First-principles data

DFT-PBE predicts that rhombohedral AgAlCu [R3m] (cell parameters taken from AgCuIn) has a mean Fermi velocity of 9.959 10⁵ m/s.
PET-MAD-S 1.6+D3(BJ) (machine-learned potential) gives Sb2Te3 [R-3m] (+1.5% biaxial strain in the (0001) plane) an energy relative to the unstrained cell of 2.588 meV/atom and a mean in-plane stress, positive in tension of 0.824 GPa.
PBE+D3(BJ) gives monoclinic Mg7O8Zn [P2/m] a volume of 9.5 Å³/atom.
DFT-PBEsol predicts that VO2 [I41/amd] has a density of states within about 0.4 eV of the Fermi level of 0.637 states/eV per atom, a spin polarisation near the Fermi level of 93.92 % and a largest spin moment on one atom of 1.064 μB.
LDA (VWN)+SOC gives orthorhombic MoN2Nb [Pmm2] (ε_biax = -3.6% in the (001) plane) a density of states within about 0.2 eV of the Fermi level of 0.359 states/eV per atom.
WC predicts that hexagonal GaGeLa [P-6m2] has a computed band gap of 0.00 eV.
DFT-PBE gives hexagonal Cr5N6Ta [P-6m2] (ε_biax = +3% in the (0001) plane) a lattice constant a of 2.828 Å, a lattice constant c of 15.67 Å, a density of 8.031 g/cm³, a mean distance to the nearest neighbour of 2.080 Å, a shortest distance from Ta to its first shell of neighbours of 2.192 Å and a longest distance from Ta to its first shell of neighbours of 2.192 Å.
DFT-PBEsol predicts that LiBiO2 [R-3m] has a volume of 13.3 Å³/atom. In experiments on LiBiO2 (Ibam), the volume is 14.51 Å³/atom (diffraction).
PET-OMat-S (machine-learned potential) predicts that trigonal In3NP2 [P3m1] has a lowest optical phonon at the zone centre (negative if imaginary) of 45.49 cm⁻¹.
PBE+U gives KMnPdF5 [Imma] a largest spin moment on one atom of 4.640 μB.
PBE+D3(BJ) predicts that orthorhombic MoReS4 [Pmma] (at a pressure of 2 GPa) has a lattice constant a of 11.83 Å, a lattice constant b of 3.091 Å, a lattice constant c of 5.400 Å, a density of 6.904 g/cm³, a mean distance to the nearest neighbour of 2.382 Å and a mean distance from the Re site to its 6 nearest neighbours of 2.387 Å.
PBE0+D3(BJ)-ATM predicts that rhombohedral Al2LaO6Y [R32] (uniaxial strain ∥ [11-20]: +1.2%) (remark: doubtful: the cells may differ in a second way, such as a distortion that only some of them made, so their differences needn't come from the stated change) has a computed smallest direct gap of 6.588 eV.